Computed values

monoclinic SiAs was studied in r2SCAN meta-GGA, where its net spin moment equals 0.00 μB/atom. Within GGA-PBE, KAu [Fm-3m, No. 225] is found to have a D_calc of 4.92 g/cm³, an E_hull (compound itself excluded from the hull) of 44 meV per atom and an atomisation energy per atom of 2.21 eV atom⁻¹. Within GGA-PBE, PbCl4 [C2/c, No. 15] is found to have a D_calc of 2.65 g/cm³, an E_hull (compound itself excluded from the hull) of 54 meV per atom and an atomisation energy per atom of 2.40 eV atom⁻¹. TiAl9 [Cmmm] was studied in GGA-PBE, where its net spin moment equals 0.00 μB/atom. Li4Ir3SnC [P63, No. 173] was studied in r2SCAN meta-GGA, where its D_calc equals 9.60 g/cm³, its atomisation energy per atom equals 4.47 eV atom⁻¹ and its Fermi-level density of states equals 0.36 per eV per atom. NaAgTe [P63/mmc] was studied in HSE06 hybrid DFT, where its computed bandgap energy equals 1.07 eV. Within HSE06 hybrid DFT, CsLuF4 [P63/mmc] is found to have a net spin moment of 0.00 μB/atom. BaCd2As2 [I4/mmm] was studied in HSEsol, where its computed min. direct gap equals 0.52 eV, its D_calc equals 6.65 g/cm³ and its E_hull (compound itself excluded from the hull) equals 62 meV per atom. In experiments on BaCd2As2 (P-3m1), the band gap is 0.73 eV (powder, photoluminescence). Within HSE06 hybrid DFT, YCu2BS4 [I-42m] is found to have a cell volume per atom of 16.5 Å^3/atom. Cs2AgCeBr6 [Fm-3m, No. 225] was studied in r2SCAN meta-GGA, where its D_calc equals 4.38 g/cm³, its E_hull (compound itself excluded from the hull) equals 4 meV per atom and its atomisation energy per atom equals 3.45 eV atom⁻¹. FeV2SbO8 [Cmmm, No. 65] was studied in r2SCAN+U, where its net spin moment equals 0.00 μB/atom. LiCuS [Pnma] was studied in r2SCAN meta-GGA, where its formation energy per atom equals -0.82 eV atom⁻¹.